1. Si5GeN8 (Cc): GGA-PBEsol a-axis lattice constant 7.846 Å, length of lattice vector b 13.64 Å, unit-cell edge length c 5.707 Å, calculated density 3.535 g/cm3, mean nearest-neighbour distance 1.745 Å, interaxial angle β in the conventional cell 90.63 degrees
2. GeTi₂O₆ (C222, No. 21): GGA-PBE a-axis lattice constant 5.702 Å, length of lattice vector b 9.760 Å, unit-cell edge length c 6.221 Å, calculated density 2.536 g/cm3, mean nearest-neighbour distance 1.784 Å
3. ZrHf₃N₄ (Cmmm, No. 65), biaxially strained by +1% in the (001) plane: GGA-PBE a-axis lattice constant 6.505 Å, length of lattice vector b 9.190 Å, unit-cell edge length c 3.194 Å, calculated density 11.87 g/cm3, mean nearest-neighbour distance 2.266 Å, shortest bond length from N to its first coordination sphere 2.243 Å
4. Cd3HgTe4 (P-43m), at 2 GPa: GGA-PBEsol a-axis lattice constant 6.408 Å, calculated density 6.615 g/cm3, mean nearest-neighbour distance 2.773 Å
5. NaTaSO2 (P4/mmm), +2% biaxial strain in the (110) plane: LDA a-axis lattice constant 3.912 Å, unit-cell edge length c 5.012 Å, calculated density 5.806 g/cm3, mean nearest-neighbour distance 2.219 Å, shortest bond length from Na to its first coordination sphere 2.720 Å, distance from Na to its farthest first-shell neighbor 2.811 Å
6. AlSc₂YN₄ (Cm, No. 8), biaxially strained by -1.5% in the (100) plane: r²SCAN a-axis lattice constant 10.58 Å, length of lattice vector b 3.116 Å, unit-cell edge length c 5.566 Å, calculated density 4.790 g/cm3, mean nearest-neighbour distance 2.136 Å, shortest bond length from Al to its first coordination sphere 2.038 Å
7. HfZrSnSe6 (P3m1): PBE+D3(BJ) a-axis lattice constant 3.763 Å, unit-cell edge length c 18.20 Å, calculated density 6.416 g/cm3, mean nearest-neighbour distance 2.692 Å, shortest bond length from Hf to its first coordination sphere 2.676 Å, distance from Hf to its farthest first-shell neighbor 2.677 Å
8. Ti3MoAl8 (Amm2), +1.5% uniaxial strain along [100]: r²SCAN a-axis lattice constant 8.006 Å, length of lattice vector b 3.871 Å, unit-cell edge length c 12.06 Å, calculated density 4.047 g/cm3, mean nearest-neighbour distance 2.688 Å, shortest bond length from Ti to its first coordination sphere 2.687 Å
9. Al₂SbBi (R3m, No. 160): GGA-PBEsol a-axis lattice constant 4.419 Å, unit-cell edge length c 21.66 Å, calculated density 5.231 g/cm3, mean nearest-neighbour distance 2.689 Å
10. Sb₂TiAlO₆ (I4/m, No. 87), 12 GPa: LDA a-axis lattice constant 5.173 Å, unit-cell edge length c 7.645 Å, calculated density 6.727 g/cm3, mean nearest-neighbour distance 1.963 Å, average distance from the Sb site to its 8 nearest neighbors 2.468 Å
11. AlIn₃Sc₃N₇ (Cm, No. 8), biaxially strained by +2% in the (001) plane: r²SCAN a-axis lattice constant 14.22 Å, length of lattice vector b 3.261 Å, unit-cell edge length c 7.778 Å, calculated density 6.018 g/cm3, mean nearest-neighbour distance 2.224 Å, shortest bond length from Al to its first coordination sphere 2.122 Å
12. SnCaLi₂O₄ (P3̄m1, No. 164): PBE+D3(BJ) a-axis lattice constant 3.223 Å, unit-cell edge length c 11.44 Å, calculated density 3.820 g/cm3, mean nearest-neighbour distance 2.091 Å
13. K₃Cl₂Br (I4/mmm, No. 139), +1% [110] uniaxial strain: GGA-PBEsol a-axis lattice constant 4.520 Å, unit-cell edge length c 19.02 Å, calculated density 2.292 g/cm3, mean nearest-neighbour distance 3.126 Å, shortest bond length from Cl to its first coordination sphere 3.101 Å, distance from Cl to its farthest first-shell neighbor 3.214 Å
14. Sn₂Ge₂SeTe₃ (Cm, No. 8): r²SCAN a-axis lattice constant 14.39 Å, length of lattice vector b 4.276 Å, unit-cell edge length c 7.841 Å, calculated density 5.956 g/cm3, mean nearest-neighbour distance 2.828 Å, interaxial angle β in the conventional cell 102.5 degrees
15. V₂PdO₄ (Imma, No. 74): PBE+U a-axis lattice constant 6.079 Å, length of lattice vector b 6.282 Å, unit-cell edge length c 8.732 Å
16. CuInI4 (P-3m1): PBE+D3(BJ) a-axis lattice constant 4.090 Å, unit-cell edge length c 26.13 Å, calculated density 6.018 g/cm3, mean nearest-neighbour distance 2.933 Å, shortest bond length from Cu to its first coordination sphere 2.806 Å, distance from Cu to its farthest first-shell neighbor 2.808 Å
17. VSc₁₁As₄P₄ (P4/m, No. 83): GGA-PBE a-axis lattice constant 10.11 Å, unit-cell edge length c 3.812 Å
18. 8H-ZnS, biaxially strained by -1.5% in the (0001) plane: GGA-PBEsol a-axis lattice constant 3.731 Å, unit-cell edge length c 25.02 Å, calculated density 4.292 g/cm3, mean nearest-neighbour distance 2.302 Å, shortest bond length from S to its first coordination sphere 2.302 Å, distance from S to its farthest first-shell neighbor 2.317 Å; vs experimental value: unstrained ZnS (8H, P63mc): a = 3.82, c = 24.96 Å; unstrained ZnS (wurtzite, P63mc): density = 4.1 g/cm³ (300 K)
19. antifluorite Na₂O: GGA-PBEsol a-axis lattice constant 5.529 Å, calculated density 2.436 g/cm3, mean nearest-neighbour distance 2.394 Å, shortest bond length from O to its first coordination sphere 2.394 Å, distance from O to its farthest first-shell neighbor 2.394 Å; vs experimental value: a = 5.56 Å (cF12), density = 2.36 g/cm³
20. CdAs (Pbca): GGA-PBEsol a-axis lattice constant 5.961 Å, length of lattice vector b 7.819 Å, unit-cell edge length c 8.022 Å, calculated density 6.656 g/cm3, mean nearest-neighbour distance 2.544 Å, shortest bond length from Cd to its first coordination sphere 2.631 Å; vs experimental value: a = 5.993, b = 7.819, c = 8.011 Å (powder, X-ray diffraction, on the paper's own axes), density = 6.63 g/cm³ (orthorhombic)
21. PdPtSe₃S (P2₁, No. 4), +3% [010] uniaxial strain: rev-vdW-DF2 a-axis lattice constant 5.807 Å, length of lattice vector b 5.848 Å, unit-cell edge length c 7.699 Å, calculated density 7.248 g/cm3, mean nearest-neighbour distance 2.384 Å, shortest bond length from Pd to its first coordination sphere 2.440 Å
22. TiVSiGe (Pmm2): GGA-PBEsol a-axis lattice constant 2.848 Å, length of lattice vector b 8.131 Å, unit-cell edge length c 4.947 Å, calculated density 5.784 g/cm3, mean nearest-neighbour distance 2.581 Å
23. HoLaMn2Co8 (Immm): GGA-PBE a-axis lattice constant 4.892 Å, length of lattice vector b 8.027 Å, unit-cell edge length c 8.979 Å
24. Ru5Rh (C2/m), +1.6% biaxial strain in the (001) plane: r²SCAN a-axis lattice constant 14.16 Å, length of lattice vector b 2.723 Å, unit-cell edge length c 4.622 Å, calculated density 12.05 g/cm3, mean nearest-neighbour distance 2.662 Å, shortest bond length from Rh to its first coordination sphere 2.682 Å